Simulation summary

Crystal, Symmetry, System, measured, Method, Remark, Average volume per atom [A^3/atom]
orthorhombic lithium rhodium oxide (Li3RhO4), Cmmm, (010)-plane biaxial strain: -2%, -, r²SCAN, -, 8.6
LaAuZnSb2, P3m1, -, -, r²SCAN, -, 27.9
monoclinic barium metaniobate, C2/m, [001] axis strained uniaxially by -2.4%, unstrained BaNb2O6 (P21/c): volume = 13.86 Å³/atom (diffraction), HSE06, -, 15.4
tetragonal MgMnPt4Au2N2, I4/mmm, -, -, PET-OMat-S (machine-learned potential), not the ground state, 14.5
orthorhombic In3AlP2Sb2, Pmm2, -, -, rSCAN, -, 28.7
L10 titanium monoaluminide, -, -, -, MS2, -, 16.1
Mg4Au4Al3Ga, P-43m, -, -, MACE-MPA-0 (machine-learned potential), -, 20.4
triclinic GaPOS3, P1, -, -, PBEsol, -, 20.5
monoclinic Ra2Mg4Se5S, C2, -, -, HSE06, -, 26.6
orthorhombic iron(IV) fluoride, Cmmm, [100] axis strained uniaxially by -0.75%, -, rVV10, not the ground state, 12.6
Ba2CdCaSe4, P2/m, -, -, AM05, -, 29.5
ZrMo2O8, Pmn21, -1.6% biaxial strain in the (001) plane, unstrained ZrMo2O8 (Pmn21): volume = 17.87 Å³/atom (diffraction), r²SCAN, -, 17.8
trigonal BeCd3STe3, P3m1, -, -, MACE-MPA-0 (machine-learned potential), -, 30.9
tetragonal Nb-Ni compound Nb2Ni, I4/mcm, -, -, PBEsol, -, 15.2
orthorhombic tungsten titanium carbide (W3TiC4), Pmm2, -, -, PBEsol, -, 10.3
orthorhombic Ta-Ni compound TaNi5, Cmmm, (001)-plane biaxial strain: -0.75%, -, PET-OMat-S (machine-learned potential), -, 11.7
monoclinic Sr2ZnO2Br2, C2/m, (100)-plane biaxial strain: -1%, -, MACE-MPA-0 (machine-learned potential), -, 22.1
Ba3Lu4O9, R3, -, volume = 16.24 Å³/atom (diffraction), r2SCAN+D3(BJ), -, 16.0
monoclinic cadmium metastannate, P2_1/m, [010] axis strained uniaxially by -2.25%, -, r²SCAN, -, 14.8
orthorhombic Mn-Sn compound MnSn4, Fmmm, -, -, PBEsol, -, 23.8
hexagonal Ti-Ni-Au compound Ti3Ni2Au3, P-62m, -, -, r2SCAN+rVV10, -, 15.0
tetragonal cadmium mercury magnesium telluride (CdHg2MgTe4), I-4, -, -, PBEsol, -, 34.1
rhombohedral La-Zn-Ga compound LaZnGa2, R-3m, -, -, AM05, -, 21.0
rhombohedral ordered AlP0.5As0.5, R3m, (0001)-plane biaxial strain: +2.25%, -, r²SCAN, -, 22.4